Calculated properties

Compound  Symmetry  experimental value  Functional  Calculated lowest direct band-gap energy E_dir [eV]
MgZnO2  R-3m  MgZnO2 (alloy, P63mc): band gap 4.5 eV (film)  PBEsol  2.881